Computed values

compound	space group	expt.	method	volume [Å3/atom]
TiFeO3	R3c	TiFeO3 (R-3): volume 10.53 Å³/atom (diffraction)	PET-OMat-S (machine-learned potential)	10.9